Computed values

crystal, space group, case, method, remark, result, experimental value
tetragonal Mo2RuNi, P4/mmm, -, PBEsol, -, formation enthalpy -0.03 eV/atom, -
monoclinic ordered CSi0.5Ge1.5, Cm, -, PET-OMAD-S (machine-learned potential), -, bulk modulus K 121 GPa, -
BiTlF6, R-3, -1.2% biaxial strain in the (10-10) plane, PBE0, -, "calculated direct gap Eg,dir 5.131 eV", -
tetragonal ordered Hf0.5Zr0.5TaSi, I4mm, -, PBEsol, -, formation enthalpy -0.73 eV/atom, -
Pb3Sn2SeTe4, R-3m, +0.8% biaxial strain in the (11-20) plane, HSE06, -, atomic volume 32.9 Å3/atom, -
H4NF, P-43m, +3% shear strain between [110] and [001], r²SCAN, -, lowest optical phonon frequency at Γ (imaginary shown as negative) 224.8 cm^-1, -
tetragonal Y2AgCu3, P4mm, -, PBEsol, -, bulk modulus K 92 GPa, -
Ta2NiAl3, R-3m, -, WC, -, density of states within about 0.2 eV of the Fermi energy 0.522 states/eV per atom, -
tetragonal K2CdSnS4, I-4, -, PET-OMat-S+D3(BJ) (machine-learned potential), doubtful: the cell is unstable against strain in DFT, elastic tensor component C11 60.54 GPa; elastic tensor component C12 22.00 GPa; elastic tensor component C13 18.94 GPa; elastic tensor component C33 21.75 GPa; elastic tensor component C44 9.62 GPa, -
trigonal Sc2HfIr2, P-3m1, +1.5% uniaxial strain along [11-20], HSE06, without LO-TO splitting, highest optical phonon frequency at Γ 262 cm^-1, -
PtGe, P4/nmm, -, r²SCAN, -, formation enthalpy -0.38 eV/atom, PtGe (Pnma): formation enthalpy = -90.79 kJ/mol (direct synthesis calorimetry)
monoclinic ordered AlP0.6As0.4, C2, on the lattice of Ga5P3As2, r²SCAN, -, static dielectric constant ε0 9.7, -
monoclinic TiPt2Ge3, Pm, on the lattice of HfPt2Ge3, HSE03, -, calculated band-gap energy 0.00 eV, -
tetragonal Zn2AgGa, P4/mmm, -, r2SCAN+rVV10, -, density of states within about 0.2 eV of the Fermi energy 0.289 states/eV per atom; directionally averaged bare plasma frequency 9.839 eV; basal-plane Drude plasma energy ħω_p 10.17 eV; Drude plasma frequency for light polarized along c 9.150 eV; direction-averaged resistivity scaling figure of merit (ρ0λ) 7.497 10⁻¹⁶ Ω m²; resistivity–mean free path product in the basal plane 6.921 10⁻¹⁶ Ω m², -
orthorhombic Pb3O4, Pbam, -0.75% biaxial strain in the (100) plane, r²SCAN, -, lattice parameter a 6.980 Å; unit-cell parameter b 9.873 Å; lattice constant c 3.423 Å; volumetric mass density 9.651 g/cm³; average distance from each atom to its closest neighbor 2.221 Å; smallest first-neighbour distance of oxygen 2.160 Å, "unstrained Pb3O4 (minium, P42/mbc): density = 9.1 g/cm³ (given as specific gravity)"
orthorhombic Zr3Ti3MnCo2Pd3, Cmm2, -, SevenNet-l3i5 (machine-learned potential), -, formation enthalpy -0.50 eV/atom, -
hexagonal Sr3As2P, P-62m, -, r2SCAN+rVV10, -, effective mass of electrons 0.21 m_e, -
triclinic ZnAs, P-1, on the lattice of ZnP, HSE06, -, density of states within about 0.2 eV of the Fermi energy 0.021 states/eV per atom, -
CsLiZnO2, I-4m2, -, r²SCAN, -, effective mass of electrons 0.35 m_e, -
BaCa2S3, Immm, -, HSE06, -, "calculated direct gap Eg,dir 2.852 eV", -
monoclinic Na2In2OSe3, C2, -, HISS, -, Debye temperature from elastic constants 184.7 K, -
BaSrPt2Ge6, Amm2, -, PET-OMat-S (machine-learned potential), -, lowest optical phonon frequency at Γ (imaginary shown as negative) 74.06 cm^-1, -
monoclinic ordered MgScMo0.5W0.5O4, C2/m, -, LDA, not the ground state, magnetic moment 0.00 μ_B/atom, -
orthorhombic HfMoB2, Amm2, -, r²SCAN, -, formation enthalpy -0.77 eV/atom, -